Q: What does GGA-PBEsol give for a neutral molybdenum vacancy (next to 6 As, 3 Mo and 2 Nb) in Mo3NbAs6 (Cm, monoclinic) (30 atoms per supercell)?
A: The density of states within about 0.4 eV of the Fermi level is 0.431 states/eV per atom.

Task: estimate the r2SCAN meta-GGA result for TaLaSi3(11-20) (P6_3/mmc, hexagonal) (t_film = 12.4 Å).
Answer: work function 4.39 eV

Q: What does N12-SX give for bismuth on the copper site in CuCNS (P6_3mc, hexagonal) (substituted fraction x = 1/8)?
A: The theoretical widest gap near the Fermi level is 1.506 eV and the theoretical gap between filled and empty levels is 1.506 eV.
As measured, undoped CuCNS (P63mc) has a band gap of 3.6 eV.

Q: What does rVV10 give for Sn3TiS3Se5 (Pm, monoclinic) (remark: without LO-TO splitting)?
A: The highest zone-center phonon frequency is 321 cm-1.

Task: estimate the HSE12s result for SnPt3(0001) (P6_3/mmc, hexagonal) (t_film = 6.9 Å).
Answer: theoretical band gap 0.00 eV

Q: What does GAM give for S substituting for Se (site 1 of 2) in Pd5Se4 (P21/c) (1 in 16)?
A: The density of states within about 0.4 eV of the Fermi level is 0.482 states/eV per atom.

Q: What does PET-MAD-S 1.6 (machine-learned potential) give for TlInF3 (C2/m)?
A: The formation energy is -2.31 eV/atom.

Q: What does GGA-PBEsol give for Ni substituting for Fe (next to 4 Fe and 4 Ge) in Fe3Ge (Fm-3m) (1 in 24)?
A: The density of states within about 0.4 eV of the Fermi level is 0.840 states/eV per atom, the spin polarisation near the Fermi level is 1.36 %, the net spin moment of the cell is 39.47 μB and the largest spin moment on one atom is 2.591 μB.

Q: What does N12 give for gold on the silver site (next to 1 Ag, 1 In and 7 La) in InAg3La3 (P-1, triclinic) (substituted fraction x = 1/12)?
A: The density of states within about 0.4 eV of the Fermi level is 1.305 states/eV per atom.

Task: estimate the GGA-PBEsol result for bismuth on the lead site (site 1 of 4) in Pb7Se5Te2 (C2/m, monoclinic) (substituted fraction x = 1/21).
Answer: lattice constant a 7.581 Å, lattice constant b 4.352 Å, lattice constant c 25.39 Å, mean distance from the doped site to its 6 nearest neighbours 2.975 Å and change in volume per atom -0.044 %

Q: What does BEEF-vdW give for the (110) surface of CaBi (P4/mmm) (10.5 Å film) (remark: doubtful)?
A: The density of states within about 0.2 eV of the Fermi level is 0.340 states/eV per atom.

Q: What does HSE06 hybrid DFT give for Ge substituting for Sn in AgCuZnSnSe4 (I-4) (1 in 4)?
A: The substitution energy is 0.38 eV.

Q: What does PET-OMAD-S (machine-learned potential) give for silver on the antimony site in Hf4SbAs2P (P-6m2, hexagonal) (substituted fraction x = 1/4)?
A: The substitution energy is 1.82 eV.

Q: What does PET-OMat-S (machine-learned potential) give for Sc3Y5C2N2S4 (Cm, monoclinic)?
A: The volume is 17.1 Å³/atom.

Task: estimate the r2SCAN meta-GGA result for the (10-10) surface of MgCuSb (P63mc) (15.0 Å film).
Answer: surface energy 0.95 J/m2

Q: What does TM give for NiVGe(001) (P2_1/m, monoclinic) (t_film = 20.1 Å)?
A: The density of states within about 0.2 eV of the Fermi level is 0.695 states/eV per atom.

Q: What does vdW-DF3-opt2 give for the (10-10) surface of BaPdAg2Ga4 (R-3m) (6.3 Å film)?
A: The work function is 3.91 eV.

Task: estimate the r2SCAN meta-GGA result for lithium on the palladium site (site 1 of 4) in ZnAu2Pd9 (P4/mmm, tetragonal) (substituted fraction x = 1/18).
Answer: lattice constant a 3.947 Å, lattice constant c 11.60 Å, mean distance from the doped site to its 12 nearest neighbours 2.686 Å and change in volume per atom -0.924 %

Q: What does r2SCAN+SOC give for a neutral Sn-on-S antisite (next to 4 Hg and 2 Sn) in Sn2HgS3 (I4/mmm) (30-atom cell)?
A: The density of states within about 0.4 eV of the Fermi level is 0.224 states/eV per atom.

Q: What does PBEsol+DMFT give for a neutral aluminum vacancy (8-fold site) in Al4CoRh3 (P4/mmm, tetragonal) (32 atoms per supercell)?
A: The largest lasting moment of a d shell in the paramagnet is 0.188 μB and the largest instantaneous moment of a d shell is 1.363 μB.

Task: estimate the PET-OMat-S (machine-learned potential) result for a neutral magnesium vacancy (site 2 of 3) in Y2LaMg9 (C2/m, monoclinic) (pure-element reservoirs, 36-atom supercell).
Answer: formation energy 0.77 eV

Task: estimate the DFT-LDA result for Cd4MgSe2Te3(11-20) (R3m, rhombohedral) (t_film = 8.9 Å).
Answer: surface energy 0.41 J/m2

Q: What does sX-LDA give for a (001) thin film of In3Au4Pd2 (with a thickness of about 8 Å, orientation given in the ordered crystal's own axes)?
A: The density of states within about 0.2 eV of the Fermi level is 0.284 states/eV per atom.

Task: estimate the r2SCAN meta-GGA result for Al2PtRhLa(100) (P4/nmm, tetragonal) (t_film = 8.7 Å).
Answer: surface energy 1.49 J/m2